DFT results

Ag3AuInSn (P3m1), on the lattice of Pd3AuInSn by DFT-PBEsol -> calculated band gap 0.00 eV
CuAlSeS (Pm) by DFT (r2SCAN) -> maximum zone-centre vibrational frequency of the computational cell 487.7 cm⁻¹, ΔE_mix vs. P42/m CuAlSe2 and P42/m CuAlS2 0.941 meV per atom
Fr2CuAgTiS4 (C222), +2% uniaxial strain along [010] by DFT (r2SCAN) (remark: without LO-TO splitting) -> top zone-centre optical mode 418 cm⁻¹
LaSc2Ga3 (P4/mmm), +0.8% biaxial strain in the (001) plane by DFT (r2SCAN) -> electronic DOS in a window of about ±0.2 eV centered on the Fermi energy 0.461 states/eV per atom, energy relative to the unstrained structure 0.936 meV per atom, mean biaxial stress (tension positive) 0.816 GPa
InGaNAs (Pmc2_1) by DFT-PBEsol (remark: without LO-TO splitting) -> top zone-centre optical mode 571 cm⁻¹
8H-ZnS, +1.6% biaxial strain in the (11-20) plane, other dimensions held by GW (G₀W₀@r2SCAN) -> calculated band gap 3.44 eV; vs experiment: unstrained ZnS (8H, P63mc): band gap 3.83 eV
BaSeBr (Immm), -4.5% uniaxial strain along [010] by DFT (r2SCAN) -> static dielectric constant κ 7.0
tetragonal GeO2 by HISS -> calculated band gap 5.08 eV; vs experiment: band gap 4.68 eV (rutile, 10 K, optical absorption)
Sr2PbO4-type Cd2SnO4, +2.25% uniaxial strain along [001] by hybrid DFT (HSE06) -> calculated smallest direct gap 2.094 eV
CsKRbBiF6 (R3) by PBEsol+D3(BJ) -> formation energy -2.70 eV atom⁻¹
BaIrGe (P4/nmm), +3% biaxial strain in the (001) plane by SevenNet-0 (machine-learned potential) (remark: doubtful: it relaxed to a cell whose proportions differ from the given one's by over 8%) -> energy relative to the unstrained structure 6.117 meV per atom, mean biaxial stress (tension positive) 1.213 GPa
AgPtCu (P4/nmm) by EAM (force field) (remark: doubtful: it relaxed to a cell whose proportions differ from the given one's by over 8%) -> bulk modulus B0 142 GPa